At the DFT (PBEsol) level, zircon-type yttrium arsenate (space group No. 141) shows a computed band-gap energy of 4.0 eV.
At the revPBE+D3 level, Ag8SnSe6 (space group Pmn21) (remark: it relaxed far from the starting structure) shows a computed band-gap energy of 0.0 eV. Measurements on Ag8SnSe6 (Pmn21) find a band gap of 0.83 eV (optical absorption edge).
At the HSE06 with spin-orbit coupling level, Cs2SnP2Se6 (space group No. 14) (structure relaxed with r2SCAN+rVV10) shows a computed band-gap energy of 2.7 eV. In experiments on it, the band gap is 2.06 eV (monoclinic).
According to mBJ, spinel cadmium chromium sulfide (r2SCAN-optimized structure) has a computed band-gap energy of 1.7 eV. In experiments on it, the optical gap is 1.57 eV (spinel, absorption edge).
According to G₀W₀@r2SCAN, Hg3AsS4Cl (space group No. 186) (r2SCAN-optimized structure) has a computed band-gap energy of 2.6 eV. Experiment gives it an optical gap of 2.41 eV (taken as an indirect gap, at room temperature, from a Tauc plot of absorption, on a single crystal).
At the G₀W₀@r2SCAN, plus r2SCAN's shift by spin-orbit coupling level, RbY(TeO3)2 (space group No. 62) (r2SCAN-optimized structure) shows a computed band-gap energy of 5.4 eV.
At the r2SCAN0 level, BaIn2O4 (space group P21/c) (on the r2SCAN structure) shows a computed band-gap energy of 3.8 eV. As measured, it has a band gap of 2.8 eV (monoclinic, powder, diffuse reflectance).
At the SCAN level, Ta3N5 (space group Cmcm) shows a computed band-gap energy of 1.6 eV.
According to G₀W₀@r2SCAN, vacancy-ordered double perovskite cesium hexabromotellurate (space group No. 225) (structure relaxed with r2SCAN+rVV10) has a computed band-gap energy of 3.4 eV. Experiment gives Cs2TeBr6 (Fm-3m) an optical gap of 2.2 eV (optical).
At the r2SCAN with spin-orbit coupling level, α-magnesium hydride (r2SCAN-optimized structure) shows a computed band-gap energy of 4.4 eV.
According to r2SCAN0, cesium bismuth telluride (CsBi4Te6) (space group No. 12) (structure relaxed with r2SCAN+rVV10) has a computed band-gap energy of 1.4 eV. Experimentally, it has a band gap of 0.1 eV (powder, 295 K, infrared diffuse reflectance).
According to MS2, Na2In2GeS6 (space group No. 9) has a computed band-gap energy of 2.8 eV. In experiments on it, the band gap is 3.17 eV (powder, 298 K, UV-vis diffuse reflectance).